Crystal	Symmetry	System	Theory	Remark	Result	experimental value
orthorhombic Ni2Sc6As	Immm, orthorhombic	-	r²SCAN	-	4p-projected electron count per As site in the occupied bands 4.1; occupied As 4p band centre relative to E_F -3.82 eV	-
monoclinic HgRa2O2I2	C2/m, monoclinic	-	r2SCAN shifted to the HSE06 gap with spin–orbit coupling	-	refractive index along the b axis at 589 nm 2.06; refractive index at 589 nm at 50° to the c axis 2.07; RI at 589 nm (vibration direction 16° from a) 2.15	-
orthorhombic NiGeO3	Pmma, orthorhombic	-	r2SCAN+U shifted to the HSE06 gap	-	optical absorption edge at 1 μm⁻¹ (direct transitions only) 3.84 eV; computed absorption onset energy minus bandgap 0.97 eV; optical absorption edge at 10 μm⁻¹ (direct transitions only) 4.51 eV; direct absorption coefficient at 589 nm 0.00 per μm; η_max of an ideal 0.5 μm thick solar cell (direct transitions only) 0.5 %	-
monoclinic PdNb2Se2S4	C2/m, monoclinic	-	r2SCAN+rVV10	-	Pugh's ratio B/G 1.78; longitudinal speed of sound 3.81 km s⁻¹; transverse sound velocity 2.16 km s⁻¹; Debye-averaged speed of sound 2.40 km s⁻¹; Debye characteristic temperature 262 K; minimum lattice thermal conductivity 0.61 W m⁻¹ K⁻¹	-
Ni2HfGe	Cmcm	-	r²SCAN	-	Bader volume averaged over Ni sites 13.7 Å³; Bader volume averaged over Hf sites 13.2 Å³; Bader volume averaged over Ge sites 15.4 Å³	-
monoclinic PuIBr	C2/m, monoclinic	-	r2SCAN+rVV10	-	Br quadrupolar coupling constant C_Q (absolute value) 16.1 MHz; highest NQR transition frequency for Br 8.86 MHz	-
RhInGa3	P1	-	r²SCAN	-	color coordinate L* 82; a* value 1; CIELAB b* 2; chroma (C*_ab) 2	-
La3YBi2	P-4m2	-	r2SCAN+rVV10	-	Y magnetic moment -0.21 μ_B	-
monoclinic Si	P21/m, monoclinic	-	r2SCAN with spin–orbit coupling	-	valence-band spin splitting 0.00 meV; valence-band spin-splitting constant 0.00 eV Å; conduction-band spin splitting 0.00 meV; spin-splitting coefficient α for conduction electrons 0.00 eV Å	-
orthorhombic AsPO5	P212121, orthorhombic	-	r2SCAN shifted to the HSE06 gap	-	n_∞ 1.73; ion-clamped dielectric constant 2.99; refractive index at a wavelength of 589 nm 1.75; birefringence in the long-wavelength limit 0.011; Δn at 589 nm 0.011; constringence 55	-
ErMo(CN)8·4H2O	P4/nmm	-	r2SCAN+rVV10 shifted to the HSE06 gap	4f levels left out	computed absorption onset energy minus bandgap 0.06 eV; optical absorption edge at 10 μm⁻¹ (direct transitions only) 2.40 eV; direct absorption coefficient at 589 nm 0.00 per μm; η_max of an ideal 0.5 μm thick solar cell (direct transitions only) 2.9 %	-
orthorhombic C8H12B2N4O5	P21212, orthorhombic	-	r2SCAN+rVV10	-	Bader volume averaged over C sites 9.4 Å³; Bader volume averaged over H sites 3.6 Å³; Bader volume averaged over B sites 1.9 Å³; Bader volume averaged over O sites 18.3 Å³; Bader volume averaged over N sites 15.0 Å³	-
monoclinic Cr2Nb2C3	C2/m, monoclinic	-	r²SCAN	-	net magnetization 0.00 μB per atom	-
tetragonal RhNi2Ge	P4/mmm, tetragonal	-	r²SCAN	-	net magnetization 0.24 μB per atom	-
orthorhombic Bi2O3	Pbcn, orthorhombic	-	r²SCAN	-	bulk modulus B_0 32 GPa	Bi2O3 (alpha, monoclinic, P21/c): bulk modulus = 85.4 GPa (powder, 300 K, high-pressure synchrotron XRD)
tetragonal RuYLa2Sr	P4/mmm, tetragonal	99Ru Mössbauer effect	r²SCAN	-	isomer shift (IS) at the Ru site relative to Ru metal 0.30 mm/s; nuclear quadrupole coupling constant of ruthenium -0.31 mm/s; ruthenium electric field gradient (V_zz) -3.97 ×10²¹ V/m²; EFG asymmetry (Ru) 0.00	-